{"compound": "ordered VSSe0.5Te0.5", "space_group": "P3m1", "method": "LDA", "DOS within ~0.2 eV of E_F [states/eV per atom]": 0.838, "degree of spin polarisation around E_F [%]": -0.20, "largest atomic spin magnetic moment [μ_B]": 0.396}
{"compound": "IrRuCo2", "space_group": "P4/mmm", "method": "GGA-PBEsol", "DOS within ~0.2 eV of E_F [states/eV per atom]": 1.272, "mean magnitude of the group velocity on the Fermi surface [10⁵ m/s]": 3.898, "degree of spin polarisation around E_F [%]": -9.57, "largest atomic spin magnetic moment [μ_B]": 0.996}
{"compound": "HfCo2Si2", "space_group": "I4/mmm", "method": "GGA-PBE", "DOS within ~0.2 eV of E_F [states/eV per atom]": 0.528}
{"compound": "Sn2Si3CGe4", "space_group": "R3m", "system": "P = 2 GPa", "method": "vdW-DF", "DOS within ~0.2 eV of E_F [states/eV per atom]": 0.109}
{"compound": "Pt5HgP", "space_group": "P4/mmm", "system": "(001) in-plane biaxial strain of +3.6%", "method": "WC", "DOS within ~0.2 eV of E_F [states/eV per atom]": 0.657}
{"compound": "MoRu", "space_group": "P-6m2", "method": "GGA-PBEsol", "DOS within ~0.2 eV of E_F [states/eV per atom]": 0.898, "mean magnitude of the group velocity on the Fermi surface [10⁵ m/s]": 5.084}
{"compound": "Ti", "space_group": "Im-3m", "method": "GGA-PBEsol", "DOS within ~0.2 eV of E_F [states/eV per atom]": 2.133, "mean magnitude of the group velocity on the Fermi surface [10⁵ m/s]": 3.119, "single-crystal elastic constant C11 [GPa]": 103.4, "single-crystal elastic constant C12 [GPa]": 120.1, "single-crystal elastic constant C44 [GPa]": 38.83}
{"compound": "ScMn2Sb2", "space_group": "P-3m1", "system": "(0001) in-plane biaxial strain of +1.2%", "method": "GGA-PBEsol", "DOS within ~0.2 eV of E_F [states/eV per atom]": 0.776, "largest atomic spin magnetic moment [μ_B]": 3.285, "ΔE vs. the undeformed cell [meV atom⁻¹]": 1.829, "average of the two in-plane principal stresses (tension taken as positive) [GPa]": 1.326}
{"compound": "Li4Au2GePb", "space_group": "R3m", "method": "GGA-PBEsol", "DOS within ~0.2 eV of E_F [states/eV per atom]": 0.246}
{"compound": "rock-salt YAs", "space_group": "Fm-3m", "method": "GGA-PBE", "DOS within ~0.2 eV of E_F [states/eV per atom]": 0.113}
{"compound": "RuCu", "space_group": "Cmmm", "method": "GGA-PBE", "DOS within ~0.2 eV of E_F [states/eV per atom]": 1.303, "mean magnitude of the group velocity on the Fermi surface [10⁵ m/s]": 3.573}
{"compound": "AuSn", "space_group": "Pm-3m", "method": "GGA-PBEsol", "DOS within ~0.2 eV of E_F [states/eV per atom]": 0.417, "mean magnitude of the group velocity on the Fermi surface [10⁵ m/s]": 12.88, "Hill-averaged shear modulus G_H [GPa]": 4.96, "VRH Young's modulus [GPa]": 14.61, "total energy with respect to the P63/mmc structure [meV atom⁻¹]": 159.6, "lab value": "AuSn (P63/mmc): Young's modulus 71 GPa (resonance)"}
{"compound": "TiNbO4", "space_group": "I-4m2", "method": "LDA", "DOS within ~0.2 eV of E_F [states/eV per atom]": 0.638}
{"compound": "ordered TiSe0.5S0.5", "space_group": "Pmm2", "system": "(010) biaxial strain, ε_∥ = +3.6%, ε_⊥ = 0", "method": "GGA-PBEsol", "remark": "doubtful", "DOS within ~0.2 eV of E_F [states/eV per atom]": 0.210}
{"compound": "NbTi2MoN4", "space_group": "P4/mmm", "method": "GGA-PBEsol", "DOS within ~0.2 eV of E_F [states/eV per atom]": 0.531}
{"compound": "face-centered cubic Al", "system": "(001) in-plane biaxial strain of +2%", "method": "r²SCAN", "DOS within ~0.2 eV of E_F [states/eV per atom]": 0.362, "mean magnitude of the group velocity on the Fermi surface [10⁵ m/s]": 15.54, "average of the two in-plane principal stresses (tension taken as positive) [GPa]": 3.813}